Compound & Space group & expt. & Functional & Result \\
\hline
BiSr3Br3 & Pm-3m, #221 & - & r2SCAN meta-GGA & theoretical Eg (direct) 1.88 eV \\
AlCuRb2Sb2 & Pmmn, #59 & - & HSE06 hybrid DFT & theoretical Eg (direct) 0.69 eV \\
ferrosoferric oxide & Imma, #74 & - & r2SCAN+U & theoretical Eg (direct) 0.58 eV \\
VAgRb2S4 & Fddd, #70 & - & HSE06 hybrid DFT & theoretical Eg (direct) 2.48 eV \\
Rb2SnBi2 & Ibam & - & HSE06 hybrid DFT & theoretical Eg (direct) 0.93 eV \\
ZnKAs & P-6m2, #187 & - & HSE06 hybrid DFT & theoretical Eg (direct) 1.17 eV \\
ScBaTlBr6 & P2_1, #4 & - & r2SCAN meta-GGA & theoretical Eg (direct) 3.47 eV \\
alpha-uranyl oxide & P-3m1, #164 & UO3 (P21): band gap = 2.17 eV (experimental value quoted from Idriss) & HSE06 hybrid DFT & theoretical Eg (direct) 3.26 eV \\
Cs2SrPbF6 & R-3 & - & HSE06 hybrid DFT & theoretical Eg (direct) 6.49 eV \\
double perovskite Ba2YSbO6 & Fm-3m & - & HSE06 hybrid DFT & theoretical Eg (direct) 5.83 eV; theoretical SOC-corrected band gap 5.83 eV; theoretical density 6.48 g/cm^3; energy above the convex hull of competing phases -95 meV atom⁻¹ \\
CuTeSeCl & P2_1/c, #14 & - & HSE06 hybrid DFT & theoretical Eg (direct) 1.88 eV \\
K2Nb3Br9 & C2/m & - & HSE06 hybrid DFT & theoretical Eg (direct) 1.47 eV \\
yttrium oxide sulfide & P6_3/mmc, #194 & - & HSE06 hybrid DFT & theoretical Eg (direct) 4.16 eV \\
Cd3Te2Br2 & P-4m2 & - & HSE06 hybrid DFT & theoretical Eg (direct) 1.89 eV \\
sodium bisulfide & R3m, #160 & - & HSE06 hybrid DFT & theoretical Eg (direct) 4.40 eV \\
rhombohedral MnHgO3 & - & - & r2SCAN+U & theoretical Eg (direct) 0.51 eV; theoretical SOC-corrected band gap 0.27 eV \\